[DFT-LDA] Sn₂ZnNi (#164), (101̄0) slab, 7.3 Å thick: specific surface energy = 1.08 J/m²
[DFT (PBEsol)] ordered Hf₀.₇₅Zr₀.₂₅Mn₂ (#156): cell volume per atom = 13.6 Å3/atom
[PET-MAD-S 1.6 (machine-learned potential)] ordered Hf₀.₅Ti₀.₅V₂H₄ (#82): Voigt–Reuss–Hill shear modulus = 49.12 GPa, Young's modulus (Voigt–Reuss–Hill average) = 133.1 GPa, max. Γ phonon freq. (computed cell) = 1466 cm⁻¹, HfV₂H₄–TiV₂H₄ mixing energy (I41/a endmembers as reference) = 0.687 meV atom⁻¹, VRH Poisson's ratio = 0.355, aggregate compressional wave velocity V_P = 5.685 km s⁻¹
[AM05] ordered In₀.₅Ga₀.₅As₀.₇₅P₀.₂₅ (#42), neutral Ga on the In site, biaxial ε_∥ = -1% on (010) ≡ {100}_tet, 32 atoms/cell, μ_i from the pure elements (remark: doubtful: it includes the strain energy of another functional's geometry): E_f = -0.34 eV
[DFT (PBE)] cubic diamond (carbon), (111) slab, 16.5 Å film with H-terminated surfaces: surface formation energy with respect to the bulk and H₂ molecules = -0.971 J/m²
[r2SCAN meta-GGA] millerite (nickel(II) sulfide) (#160), Cl substitutional on S, with 16.7% chlorine: unit-cell parameter a = 9.624 Å, unit-cell parameter c = 3.181 Å, mean distance between the dopant and its 5 nearest neighbours = 2.590 Å, relative variation of the volume per atom = 4.221 %
[WC] ordered In₀.₅Ga₀.₅Sb (#156), (112̄0) slab, 4.5 Å thick: ionization potential = 4.93 eV
[PET-MAD-S 1.6 (machine-learned potential)] GeSi₂N₄ (#122): cell volume per atom = 10.1 Å3/atom
[DFT (PBEsol)] PbSO₃ (lead sulfite) (#62): E_f = -1.36 eV atom⁻¹; vs measured: formation enthalpy = -1.36 eV/atom (298.15 K)
[DFT (PBEsol)] B20 RhGe (P213): cell volume per atom = 14.2 Å3/atom; vs measured: RhGe (Pnma): volume = 15.01 Å³/atom (diffraction)
[DFT (PBEsol)] CdLi₅NaBr₈ (#71): K_0 = 24 GPa
[GFN1-xTB (tight binding)] ordered Al₀.₂₅Ga₀.₇₅As₀.₅P₀.₅ (#35): AlGa₃P₄–AlGa₃As₄ mixing energy (P4̄3m endmembers as reference) = -22.75 meV atom⁻¹
[PBEsol+D3(BJ)] AlGa₂In₃P₆ (#156), Si substitutional on Ga (site 1 of 2), site fraction 1/6 (remark: doubtful): theoretical widest band gap in the vicinity of the Fermi level = 0.265 eV
[DFT-LDA] ordered Hf₀.₅Zr₀.₅SeTe (#6), nanosheet, 2L: E_vac − E_F = 5.12 eV
[DFT (PBEsol)] ordered Hf₀.₈Zr₀.₂Se₁.₈Te₀.₂ (#156) (remark: doubtful): density of electronic states g(E) within roughly 0.4 eV on either side of the Fermi level = 0.141 states/eV per atom
[MEAM (force field)] dhcp aluminum (#194): cell volume per atom = 16.6 Å3/atom; vs measured: Al (Fm-3m): volume = 16.41 Å³/atom (diffraction)